{"compound": "HfZrO4", "space_group": "Pmn21", "system": "+1.5% uniaxial strain along [100]", "method": "DFT-r2SCAN", "calculated band-gap energy [eV]": 3.84}
{"compound": "MgZnO2", "space_group": "P-6m2", "system": "uniaxial strain ε = +2.4% along [1-100]", "method": "DFT-r2SCAN", "a-axis lattice constant [Å]": 3.522, "unit cell dimension c [Å]": 4.255, "mass per unit volume [g/cc]": 4.506, "average nearest-neighbor distance [Å]": 2.014, "shortest Mg–neighbor distance in the first coordination shell [Å]": 2.013, "longest Mg bond length in the first coordination shell [Å]": 2.128}
{"compound": "SrCaNCl", "space_group": "R3m", "method": "DFT-r2SCAN", "V/N [Å^3/atom]": 21.0}
{"compound": "Sn2GeSi5", "space_group": "P3m1", "system": "(0001) biaxial strain, ε = -1.6%", "method": "TPSS", "density of states within about 0.2 eV of the Fermi energy [states/eV per atom]": 0.103, "strain-induced change in total energy [meV/atom]": 6.296, "mean in-plane normal stress in the tension-positive convention [GPa]": -2.586}
{"compound": "AlB2-type zirconium diboride", "system": "(10-10) biaxial strain, ε = -0.5%", "experiment": "unstrained ZrB2 (P6/mmm): volume = 10.18 Å³/atom (diffraction)", "method": "DFT-HSE06", "V/N [Å^3/atom]": 10.1}
{"compound": "Na2GeBr3Cl", "space_group": "Amm2", "method": "DFT (LDA)", "remark": "doubtful: the cell and its end members may not have kept one structure", "energy of mixing ΔE_mix (reference states: Na2GeBr4 and Na2GeCl4, both in space group Cmmm) [meV/atom]": 7.289}
{"compound": "BeMg4Se3Te2", "space_group": "Imm2", "method": "DFT-HSE06", "remark": "doubtful", "orientationally averaged effective hole mass (harmonic average) [m0]": 0.760}
{"compound": "Ba3MgO4", "space_group": "Pm-3m", "method": "LDA (VWN)", "remark": "doubtful: it includes the strain energy of another functional's geometry", "energy of mixing ΔE_mix (reference states: MgO and BaO, both in space group Fm-3m) [meV/atom]": 371.5}
{"compound": "NaHClF", "space_group": "Pmn21", "method": "HLE17", "calculated band-gap energy [eV]": 6.48}
{"compound": "Cs2Pd2PtSe4", "space_group": "Fmmm", "method": "DFT-PBEsol", "remark": "doubtful", "average electronic part of the relative permittivity": 7.262, "direction-averaged n(0)": 2.695}
{"compound": "Li4Sr3SnGeN6", "space_group": "Cm", "method": "DFT-PBEsol", "G_Hill [GPa]": 47.65, "Young's modulus (Voigt–Reuss–Hill average) [GPa]": 119.7, "Γ-point frequency of the computational cell's topmost phonon branch [1/cm]": 727.0, "ν_VRH": 0.256, "aggregate compressional wave velocity VP [km s⁻¹]": 5.598, "polycrystalline transverse sound velocity [km s⁻¹]": 3.208}
{"compound": "CaY2Ru", "space_group": "P4/mmm", "method": "DFT-r2SCAN", "calculated band-gap energy [eV]": 0.00}
{"compound": "Ba2FeInO6", "space_group": "Fm-3m", "method": "TASK", "remark": "not the ground state", "density of states within about 0.2 eV of the Fermi energy [states/eV per atom]": 0.259, "spin polarisation in the vicinity of the Fermi level [%]": -22.01, "highest spin moment of any atom [Bohr magnetons]": 2.980}
{"compound": "Zr3TaNi2", "space_group": "Fmm2", "method": "DFT-PBEsol", "incompressibility [GPa]": 152}
{"compound": "Mg6ZnO7", "space_group": "I4/mmm", "method": "DFT-r2SCAN", "formation enthalpy [eV atom⁻¹]": -2.83}
{"compound": "SrLi2", "space_group": "P6/mmm", "method": "DFT-HSE06", "formation enthalpy [eV atom⁻¹]": 0.04}
{"compound": "TaNbCu3Al3", "space_group": "P4mm", "system": "(001) biaxial strain, ε = -3%", "method": "DFT-r2SCAN", "minimum optical phonon frequency ω_min at the Γ point (imaginary modes negative) [1/cm]": 110.8}
{"compound": "GdMoN3", "space_group": "Cmcm", "method": "mBEEF", "highest spin moment of any atom [Bohr magnetons]": 6.820}
{"compound": "K2Rb2SeSO6", "space_group": "P3m1", "method": "TASK", "effective mass of electrons [m0]": 2.74}
{"compound": "AlGa2Ge", "space_group": "P4/mmm", "method": "MS-B86bl", "remark": "doubtful", "Fermi-surface average of vF [10⁵ m/s]": 11.60}
{"compound": "Sr2Lu2AgAuS6", "space_group": "Amm2", "method": "DFT-r2SCAN", "effective mass of electrons [m0]": 0.70}
{"compound": "rutile magnesium fluoride", "experiment": "optical gap = 11.8 eV (single crystal)", "method": "DFT-r2SCAN", "calculated band-gap energy [eV]": 8.07}
{"compound": "SrZrAs2O8", "space_group": "C2/m", "system": "pressurized to 8 GPa", "method": "BEEF-vdW", "V/N [Å^3/atom]": 13.7}
{"compound": "Tl3InP2Sb2", "space_group": "C2", "system": "lattice fixed to that of Tl3InP2Bi2", "method": "r2SCAN-L", "calculated band-gap energy [eV]": 0.00}